First-principles data

At the r2SCAN+D3(BJ)-ATM level, tetragonal Ba₂AlTaO₆ (barium aluminum tantalate) [P4/mmm, no. 123] shows a Voigt–Reuss–Hill shear modulus of 119.2 GPa, a Hill-averaged Young's modulus of 291.9 GPa, an elastic tensor component C11 of 346.6 GPa, an elastic tensor component C12 of 111.8 GPa and an elastic tensor component C13 of 111.9 GPa.
According to PBE0@PBE, rhombohedral YAlO₃ (yttrium monoaluminate) [R3, no. 146] has a calculated electronic band gap of 6.60 eV.
According to r2SCAN, trigonal TaWS₂Se₂ [P3m1, no. 156] (at p = 6 GPa) has an average DOS within approximately ±0.2 eV of the Fermi level of 0.414 states/eV per atom.
At the LAK level, cubic perovskite calcium zirconium oxide shows an atomic volume of 14.2 A^3/atom. When it is measured, the volume is 12.99 Å³/atom (diffraction).
At the PET-OMat-S (machine-learned potential) level, monoclinic HfVO₄ [Cm, no. 8] shows a bulk modulus K of 137 GPa.
According to PBEsol, orthorhombic ZrSiO₄ (zirconium orthosilicate) [Pmn2₁, no. 31] has a formation enthalpy of -2.99 eV/atom. In the lab, ZrSiO4 (zircon, I41/amd) shows a formation enthalpy of -2023.8 kJ/mol (298 K).
According to PBEsol, orthorhombic SiC₃ [Imm2, no. 44] (ε_[100] = +1%, uniaxial) has a calculated electronic band gap of 0.40 eV.
At the PBEsol level, trigonal YScO₃ (yttrium orthoscandate) [P3m1, no. 156] (constrained to the InScO₃ lattice) shows a static dielectric constant ε0 of 19.5. Experiment gives YScO3 (amorphous) a static permittivity of 17 (film).